The (0001) surface of WMo3 in R-3m (4.6 Å film) was studied in LDA (remark: doubtful), where its density of states within about 0.2 eV of the Fermi level equals 0.711 states/eV per atom.
NaTl in Fd-3m was studied in PET-MAD-S 1.6 (machine-learned potential), where its formation energy equals -0.19 eV/atom. In the lab, NaTl (Fd-3m) shows a formation enthalpy of -33.08 kJ/mol (298 K).
A neutral S-on-W antisite in a sheet of S2W (supercell size: 36 atoms, chemical potential limit: W-rich) was studied in PBEsol, where its formation energy equals 7.37 eV.
Within PET-OMat-S (machine-learned potential), the (100) facet of Ag2Cu3Ni in C2/m, no. 12 (11.9 Å thick film) is found to have a surface energy of 1.22 J/m2.
GaSe in P63/mmc, no. 194 was studied in PBE, where its formation energy equals -0.38 eV/atom. When GaSe (phase not stated) is measured, the formation enthalpy is -161.2 kJ/mol.
Within LDA, Ag3NbS3Te in R3m, no. 160 is found to have a volume of 25.5 Å³/atom.
Within PBE+U, Cu2O in Pn-3m is found to have a calculated widest gap near the Fermi level of 0.766 eV and a calculated gap between filled and empty levels of 0.766 eV. As measured, Cu2O (Pn-3m) has a band gap of 2.0 eV (cuprite).
Cd substituting for Au in K3Au3Sb2 in R-3m (1 in 12) was studied in PBE (remark: doubtful), where its net spin moment of the cell equals 0.185 μB and its largest spin moment on one atom equals 0.008 μB.
The (110) surface of NaLaO2 in I41/amd (6.8 Å film) was studied in HSEsol, where its ionization energy equals 4.63 eV.
Within PBEsol, the (010) surface of TiMo in Cmmm (13.9 Å film) is found to have a density of states within about 0.2 eV of the Fermi level of 1.163 states/eV per atom.
Within r2SCAN, a (0001) surface slab of In (~8 Å thick, outermost In replaced by Ag) is found to have a density of states within about 0.2 eV of the Fermi level of 0.346 states/eV per atom.
Within PBE+D3, a neutral Se-on-S antisite (next to 3 In) in GaInSSe in P3m1, no. 156 (32-atom supercell, referenced to the pure elements) (remark: doubtful: it includes the strain energy of another functional's geometry) is found to have a formation energy of 0.31 eV.
Within MACE-MPA-0 (machine-learned potential), the (11-20) facet of CoW in P-6m2, no. 187 (4.0 Å thick film) is found to have a surface energy of 2.65 J/m2.
Within PBEsol, cubic BaO3Zr in Pm-3m, no. 221 is found to have a shear modulus (Hill average) of 98.53 GPa, a Young's modulus (Hill average) of 246.0 GPa, an elastic constant C11 of 322.5 GPa, an elastic constant C12 of 83.08 GPa, an elastic constant C44 of 86.48 GPa and a Poisson's ratio (Hill average) of 0.248. Experimentally, it has a shear modulus of 97.2 GPa (polycrystal, 96% dense, 298 K), a Young's modulus of 243 GPa and a Poisson's ratio of 0.31.
Pd-site Au (8-fold site) in CaPd5 in P6/mmm, no. 191 (1 of 30 replaced) was studied in r2SCAN, where its density of states within about 0.4 eV of the Fermi level equals 0.766 states/eV per atom.
Within PBEsol, Cd-site Mg (site 3 of 6) in Cd2SSe in P3m1, no. 156 (1 of 18 replaced) is found to have a substitution energy of -1.48 eV.
Within PBEsol+D3, the (110) facet of B1 MgSe (5.8 Å thick film) is found to have an ionization energy of 4.50 eV.
Within r2SCAN, a neutral As-on-Ga antisite (site 5 of 5) in AlAs8Ga7 in Pm, no. 6 (32-atom supercell) is found to have a mean outward shift of the defect site's first shell of neighbours of 0.144 Å and a largest shift of a host atom of 0.165 Å.
The (11-20) surface of CdZnSe2 in R3m (4.1 Å film) was studied in PBE, where its ionization energy equals 5.74 eV.
Within PBEsol, CSi in Cm, no. 8 is found to have a shortest distance between two atoms of 1.526 Å.
Within r2SCAN+rVV10, the (11-20) facet of C2TiW in R-3m, no. 166 (4.5 Å thick film) is found to have a density of states within about 0.2 eV of the Fermi level of 0.431 states/eV per atom.
Within rev-vdW-DF2, a neutral Sb-on-Te antisite (next to 3 Ga) in GaGe2SbTe5 in P3m1, no. 156 (36-atom supercell) is found to have a density of states within about 0.4 eV of the Fermi level of 0.340 states/eV per atom.
rutile MoO2 in P42/mnm, no. 136 was studied in LDA, where its net magnetic moment equals 0.00 μB/atom.
An atomically thin sheet of HfSeTe in P3m1, no. 156 (1L) was studied in rev-vdW-DF2, where its density of states at the Fermi level equals 0.264 states/eV per atom.
Te-site I in antifluorite K2Te (1 of 8 replaced) was studied in LDA (remark: doubtful: it includes the strain energy of another functional's geometry), where its substitution energy equals 0.25 eV.
Within PBE, the neutral Te vacancy in rock salt SnTe in Fm-3m, no. 225 (supercell size: 32 atoms, chemical potential limit: Te-rich) (remark: doubtful: it includes the strain energy of another functional's geometry) is found to have a formation energy of 1.66 eV.
Within PBE, the (110) facet of CsCl-type RuSi in Pm-3m, no. 221 (8.3 Å thick film) (remark: doubtful) is found to have a density of states within about 0.2 eV of the Fermi level of 0.489 states/eV per atom.
Within r2SCAN+rVV10+SOC, Ge2PbSi in Pmn21, no. 31 is found to have a density of states within about 0.4 eV of the Fermi level of 0.091 states/eV per atom.
Within PBEsol, Pt-site Bi in a sheet of PtSe2 (14.3% Bi-doped) (remark: doubtful) is found to have a density of states within about 0.4 eV of the Fermi level of 0.146 states/eV per atom.
Within revPBE, As-site Bi (next to 4 Ga) in AlAs3Ga2 in P3m1, no. 156 (1 of 12 replaced) (remark: doubtful: it includes the strain energy of another functional's geometry) is found to have a substitution energy of 1.21 eV.
Within PBEsol, the (110) surface of CuZnSn in Fmmm (9.1 Å film) is found to have a work function of 4.19 eV.
The (010) facet of CaO5Ti2 in Pmmn, no. 59 (17.6 Å thick film) was studied in MACE-MPA-0 (machine-learned potential), where its surface energy equals 0.63 J/m2.